| compound | symmetry | system | theory | remark | result | experiment |
|---|---|---|---|---|---|---|
| fcc Ag(110) surface | - | 4.2 Å film | PBE | - | theoretical band-gap energy 0.00 eV | bulk Ag (Fm-3m): band gap = 0 eV (a metal, no gap) |
| CaGeN2 | #122 | germanium-site boron (B_Ge), 1 in 8 | PBE+D3(BJ) | doubtful: it includes the strain energy of another functional's geometry | substitution energy E_sub 0.90 eV | - |
| NaSb(001) surface | #14 | 16.4 Å film | PBEsol | - | surface energy σ 0.23 J/m2 | - |
| PbCdSnTe3 | #156 | neutral tellurium-site vacancy (V_Te) (next to 3 Pb and 3 Sn), 24-atom cell | r²SCAN | - | mean radial shift ⟨Δr⟩ of the defect's first neighbours (negative if inward) -0.136 Å; maximum host-atom displacement 0.379 Å | - |